Compound  Space group  Method  Atomic volume [Å3/atom]  lab value
B20 FeGe  P2_13, No. 198  rVV10  13.0  volume = 12.89 Å³/atom (diffraction)
α-SnSe  Pnma, No. 62  PBE0  28.0  SnSe (Fm-3m): volume = 27.27 Å³/atom (diffraction)
orthorhombic PtSi  Pnma, No. 62  HSEsol  14.7  volume = 14.79 Å³/atom (diffraction)
fcc Cu  -  vdW-DF-cx  11.5  volume = 11.81 Å³/atom (diffraction)
spinel Sn3N4  -  LDA  12.9  -
GdAlO3 perovskite  Pnma  AM05  10.3  volume = 10.38 Å³/atom (295 K, diffraction)
TlAgSe2  P-31m, No. 162  r²SCAN-L  28.9  volume = 28.01 Å³/atom (diffraction)
Mg2Pb  Fm-3m, No. 225  BEEF-vdW  28.5  volume = 26.62 Å³/atom (diffraction)
Heusler Co2FeGe  -  BLYP  12.4  -
perovskite KMgF3  Pm-3m, No. 221  PBEsol  12.7  volume = 12.67 Å³/atom (diffraction)
LiIn  Fd-3m  r²SCAN0  19.4  volume = 19.53 Å³/atom (diffraction)
B4C  Cm, No. 8  HSE06  7.2  -
CdI2-type TiCl2  P-3m1, No. 164  rVV10  21.0  -
rock-salt TiN  Fm-3m  HSEsol  9.1  volume = 9.49 Å³/atom (diffraction)
YRh2  Fd-3m  PBE  17.9  volume = 17.49 Å³/atom (diffraction)
Rh2TiSn  I4/mmm, No. 139  PET-MAD (a learned potential that was trained on r²SCAN), at its own relaxed structure and not DFT's  15.6  -
cubic BAs  F-43m  HSEsol  13.4  volume = 13.63 Å³/atom (diffraction)
cubic ZrO2  -  revPBE+D3  11.0  volume = 11.34 Å³/atom (diffraction)
cubic SrTiO3  -  RPBE  12.5  volume = 11.91 Å³/atom (diffraction)
rutile-type IrO2  -  PBE  10.9  volume = 10.68 Å³/atom (diffraction)
NdGaO3  Pnma  revPBE  12.2  volume = 11.44 Å³/atom (diffraction)
CaFeSi2O6  C2/c, No. 15  optB88-vdW  11.2  volume = 11.25 Å³/atom (diffraction)
TiOBr  Pmmn, No. 59  SCAN  19.3  volume = 18.77 Å³/atom (diffraction)
xenotime ErPO4  -  MS2  11.6  volume = 11.73 Å³/atom (diffraction)
Ce6Si4S17  P-1, No. 2  PBEsol  22.6  volume = 23.41 Å³/atom (diffraction)
CrB-type ScSi  Cmcm, No. 63  r²SCAN+rVV10  18.0  -
LuFe2O4  R-3m, No. 166  MS2  12.0  volume = 12.34 Å³/atom (diffraction)
CaZn2P2  P-3m1, No. 164  SCAN  18.8  volume = 19.31 Å³/atom (diffraction)
YAu2  I4/mmm, No. 139  PET-MAD (a learned potential that was trained on r²SCAN), at its own relaxed structure and not DFT's  21.0  -
C15 LuFe2  Fd-3m  r²SCAN+rVV10  15.4  -
Ca2Ge  Pnma  r²SCANh  27.8  Ca2Ge (P63mc): volume = 31.39 Å³/atom (diffraction)
Au2HfAl  Fm-3m  revPBE+D3  17.3  -